- CoWO3(SeO4) (Cmc21): r2SCAN+U+rVV10 ΔHf -1.4 eV per atom
- Ba₂SrFeN₃ (P2₁/m): r2SCAN meta-GGA atomic volume 21 Å^3/atom
- TiRu₃B₂ (Amm2): r2SCAN meta-GGA calculated density 9.23 g/cm^3, E_hull (compound itself excluded from the hull) 55 meV/atom, energy of cohesion 6.50 eV per atom, Fermi-level density of states 0.49 per eV per atom
- Cs₂AgCu₂Fe₂TaSe₈ (P2): HSE06 hybrid DFT calculated electronic band gap 1.4 eV
- Zn4SiN4 (Pc): r2SCAN meta-GGA calculated density 5.53 g/cm^3, E_hull (compound itself excluded from the hull) 30 meV/atom, energy of cohesion 3.72 eV per atom
- WRu (Pmma), spin-paired calculation: r2SCAN meta-GGA atomic volume 15 Å^3/atom
- Ni₃GeS₅ (Cmcm): r2SCAN+rVV10 magnetization M 0.0 μ_B/atom
- Mn₃Ni₂Be₂₀Al₅ (Cmc2₁): r2SCAN meta-GGA atomic volume 9 Å^3/atom
- NiSnTe₃ (Pnma): r2SCAN+rVV10 magnetization M 0.0 μ_B/atom
- infinite-layer NdNiO₂: r2SCAN meta-GGA (remark: 4f moments left out) site magnetic moment (max.) 0.98 μ_B, μ0M 0.00 T, abs((N_↑ − N_↓)/(N_↑ + N_↓)) at EF 0.00 %, energy change from FM to the most stable non-FM ordering -65 meV per magnetic atom
- SrCaThPo₄ (P2/m): r2SCAN meta-GGA shear modulus G 15 GPa, modulus of elasticity 37 GPa
- TiO₂ (Pnma): HSE06 hybrid DFT calculated minimum direct band gap 4.96 eV; vs measured: TiO2 (anatase, I41/amd): smallest direct gap = 3.5 eV
- NiAs-type MnTe: r2SCAN meta-GGA atomic volume 24 Å^3/atom; vs measured: volume = 24.89 Å³/atom (diffraction)
- Ni2SiO5 (P-1): r2SCAN+U atomic volume 10 Å^3/atom
- Cr₂Cu₅Ga₃ (Pmmm): r2SCAN meta-GGA calculated density 8.03 g/cm^3, E_hull (compound itself excluded from the hull) 95 meV/atom, energy of cohesion 3.51 eV per atom, Fermi-level density of states 0.33 per eV per atom
- Au₂ZrOSe₄ (P1): r2SCAN+rVV10 ΔHf -1.0 eV per atom
- YAg₂ScO₄ (R-3m), spin-paired calculation: r2SCAN meta-GGA ΔHf -2.4 eV per atom
- Sc₃MoO₆ (Ia-3): r2SCAN+U shear modulus G 78 GPa, modulus of elasticity 205 GPa
- Ba₂NiSbO₆ (R-3m): r2SCAN meta-GGA calculated density 6.52 g/cm^3, energy of cohesion 5.01 eV per atom
- K₂AuBi (Cmcm), (3 1 0) face: r2SCAN+rVV10 γ_surf 0.3 J/m2
- VMnIn₂ (P4/mbm): r2SCAN meta-GGA calculated electronic band gap 0.0 eV
- Y2Si3O3N4 (P-421m): r2SCAN meta-GGA bulk modulus 171 GPa
- Ag5Fe3F14 (R-3m): r2SCAN meta-GGA (remark: the magnetic order is undecided) magnetization M 0.0 μ_B/atom; vs measured: Ag5Fe3F14 (phase not stated): saturation moment per atom = 0.226 μB (powder, extrapolated to 0 K)
- SrAuInO₄ (Pnna): r2SCAN meta-GGA ΔHf -1.7 eV per atom